Computed values

Hf4 N5 Sc1 (space group R-3m) / r2SCAN / formation energy: -1.97 eV per atom
Fe3Ge (space group Fm-3m) / r2SCAN / formation energy: -0.01 eV per atom
Sc1 Te2 (space group C2/m) / r2SCAN / formation energy: -1.16 eV per atom
As1 Se4 Tl3 (space group Pnma) / r2SCAN / formation energy: -0.35 eV per atom
Bi2 Mg1 Sn2 (space group Cmc21) / r2SCAN / formation energy: 0.05 eV per atom
C2 Cr1 Li1 O6 (space group R-3) / r²SCAN+U / formation energy: -1.94 eV per atom
Ru2SeS3 (space group R-3) / r²SCAN+rVV10 / formation energy: -0.65 eV per atom
Fe7 Ni5 (space group P4/mmm) / r2SCAN / formation energy: -0.08 eV per atom
Cu2CdGeTe3Se (space group Cm) / r2SCAN / formation energy: -0.27 eV per atom
hexagonal Rb2GeF6 (space group P63mc) / r²SCAN+rVV10 / formation energy: -3.05 eV per atom
Mo3 N2 (space group R-3m) / rev-vdW-DF2 / formation energy: -0.49 eV per atom
Ag3SbSe4 (space group Pmn21) / r²SCAN+rVV10 / formation energy: -0.12 eV per atom
cuprostibite (Cu2Sb) / r²SCAN+rVV10 / formation energy: 0.02 eV per atom [measured: formation enthalpy = -11.7 kJ/mol (298 K)]
Sn3 Y5 (space group P63/mcm) / r2SCAN / formation energy: -0.87 eV per atom [measured: formation enthalpy = -582.4 kJ/mol, or -0.7545 eV/atom (calorimetry)]
Ag2 Ge1 Hg1 Se4 (space group I-4) / r²SCAN+rVV10 / formation energy: -0.23 eV per atom
In2 S1 Te2 (space group Cc) / r²SCAN+rVV10 / formation energy: -0.50 eV per atom